First-principles data

| Crystal | Symmetry | Theory | Result | measured |
|---|---|---|---|---|
| thortveitite-type Ca2As2O7 | - | PBE0 | calculated Eg^dir 6.52 eV; calculated energy gap including spin-orbit interaction 6.52 eV; mass density 3.57 g cm⁻³; E_hull (compound itself excluded from the hull) -17 meV per atom | - |
| trigonal K2VS2F | P-3m1, no. 164 | HSE | calculated Eg^dir 2.17 eV | - |
| orthorhombic Co2FeO4 | Imma, no. 74 | HSE | calculated Eg^dir 2.48 eV | - |
| tetragonal KInTe2 | I4/mcm, no. 140 | HSE | calculated Eg^dir 1.99 eV | - |
| rhombohedral ZnSn(BO3)2 | R-3, no. 148 | r2SCANh | calculated Eg^dir 5.43 eV; calculated energy gap including spin-orbit interaction 4.98 eV; mass density 5.24 g cm⁻³; E_hull (compound itself excluded from the hull) 13 meV per atom | - |
| orthorhombic SrSi2O5 | Cmce, no. 64 | HSE | calculated Eg^dir 6.23 eV; calculated energy gap including spin-orbit interaction 6.23 eV | - |
| triclinic Mn5VO8 | P-1, no. 2 | r2SCAN+U | calculated Eg^dir 1.63 eV | - |
| tetragonal ThAl4C4 | I4/m, no. 87 | r²SCAN | calculated Eg^dir 0.57 eV; calculated energy gap including spin-orbit interaction 0.13 eV | - |
| rhombohedral Ba3In4O9 | R32, no. 155 | HSE | calculated Eg^dir 3.15 eV | - |
| defect chalcopyrite CdGa2Se4 | - | HSE | calculated Eg^dir 2.44 eV | smallest direct gap = 2.43 eV (optical absorption) |
| rhombohedral Bi3InSe6 | R3m, no. 160 | HSE | calculated Eg^dir 0.97 eV; calculated energy gap including spin-orbit interaction 0.31 eV | Bi1.5In0.5Se3 (alloy, R-3m): band gap = 0.6 eV (film, optical) |
| rhombohedral Bi2Te2S | R-3m, no. 166 | HSE06+D3 | calculated Eg^dir 0.44 eV; mass density 7.94 g cm⁻³; E_hull (compound itself excluded from the hull) -6 meV per atom | band gap = 0.22 eV (polycrystal, from the Seebeck coefficient against temperature), density = 7.3 g/cm³ (tetradymite) |